TiRu3Al2, (010) film, approximately 13 Å thick, {110} in cubic notation
functional: DFT-HSE06
work function: 4.76 eV

CaZnSi in P63/mmc, neutral antisite Zn on the Ca sublattice (Zn_Ca), vs. pure elements, 24 atoms/cell
functional: PET-OMAD-S (machine-learned potential)
formation energy: 2.72 eV

In3PAs2 in Imm2, (100) surface, 8.5 Å film
functional: WC
remark: doubtful: it includes the strain energy of another functional's geometry
surface energy: 0.58 J/m2

Pd3PtNi4Ge2Ti2 in I4mm
functional: DFT (LDA)
remark: doubtful: it includes the strain energy of another functional's geometry
energy of mixing from Pd2Ni2GeTi and Pt2Ni2GeTi in the P4mm structure: -20.86 meV/atom

ScFe2GeC in Cmcm
functional: DFT-r2SCAN
volume: 12.7 Å³/atom

Ti2InGa in P4/mmm, Hf incorporated on the Ti sublattice (Hf_Ti), 1 in every 16 substituted
functional: r2SCAN+SOC
substitution energy: 0.14 eV

MgZrPtPd in F-43m, (110) facet, slab thickness = 9.2 Å
functional: DFT-HSE06
work function: 3.98 eV

GeSi2 in I41/amd, (110) facet, slab thickness 8.3 Å, H-passivated
functional: DFT-HSE06
ionization energy: 5.40 eV

Zr2PtGe, (010) film, about 8 Å thick, orientation given in the ordered crystal's axes, with gold in place of the outermost platinum
functional: DFT-HSE06
work function: 3.75 eV

K2TiSnO6 in P4mm, As incorporated on the Sn sublattice (As_Sn), 1 in every 4 substituted
functional: DFT-PBEsol
density of states within about 0.4 eV of the Fermi level: 0.633 states/eV per atom
spin polarisation near the Fermi level: -28.05 %
net spin moment of the cell: 3.901 μB
largest spin moment on one atom: 0.324 μB

CoCl3 in P-31m
functional: r2SCAN+rVV10
calculated band gap: 1.59 eV

Cd4SSe3 in C2/m, (010) facet, slab thickness = 3.9 Å
functional: DFT (LDA)
ionization energy: 5.50 eV

HfTa2WC4 in R3m
functional: r2SCAN+rVV10
density of states within about 0.4 eV of the Fermi level: 0.291 states/eV per atom

SrGa2O4 in Fd-3m
functional: DFT (LDA)
remark: doubtful: it includes the strain energy of another functional's geometry
formation energy: -2.36 eV/atom

HfZr4Ti2N7 in R3m, C substituting for N (site 2 of 7), 14.3% C
functional: optB88-vdW
density of states within about 0.4 eV of the Fermi level: 0.348 states/eV per atom

In3Ga5P6As2 in R3m, neutral In vacancy (V_In) (site 2 of 3), simulation box of 48 atoms
functional: DFT-r2SCAN
largest spin moment on one atom: 0.441 μB

K2PdF4 in P4/mmm, O substituting for F, 1 in 16
functional: DD-r2SCANH
calculated widest gap near the Fermi level: 6.550 eV
calculated gap between filled and empty levels: 6.550 eV
net spin moment of the cell: 1 μB
largest spin moment on one atom: 0.757 μB

Na2GeSe3 in P21/c
functional: DFT-PBEsol
calculated widest gap near the Fermi level: 1.641 eV
calculated gap between filled and empty levels: 1.641 eV
lab value: band gap = 2.6 eV (absorption edge in optical transmission)

IrCo2Al4 in Cmmm
functional: DFT-PBEsol
bulk modulus: 173 GPa

CaAu3Sn3 in P21/m
functional: DFT-r2SCAN
volume: 23.7 Å³/atom

CsLiCdO2 in P-1, (010) facet, slab thickness = 11.2 Å
functional: HSEsol
electron affinity: 1.82 eV

NiAuBi3 in P21/m
functional: DFT-PBEsol
density of states within about 0.4 eV of the Fermi level: 0.447 states/eV per atom
shear modulus (Hill average): 18.32 GPa
Young's modulus (Hill average): 49.98 GPa
Poisson's ratio (Hill average): 0.364
longitudinal speed of sound in a polycrystal: 2.651 km/s
transverse speed of sound in a polycrystal: 1.226 km/s

MgScRhZn in F-43m, (110) facet, slab thickness = 4.5 Å
functional: DFT-r2SCAN
mean distance to the nearest neighbour: 2.557 Å
distance between the film's outermost nuclei: 2.616 Å
shortest distance between two atoms: 2.433 Å

La8AsSe4S3 in R-3m, Sr incorporated on the La sublattice (Sr_La) (next to 3 S and 3 Se), 1 in every 16 substituted
functional: DFT-HSE06
density of states within about 0.4 eV of the Fermi level: 0.383 states/eV per atom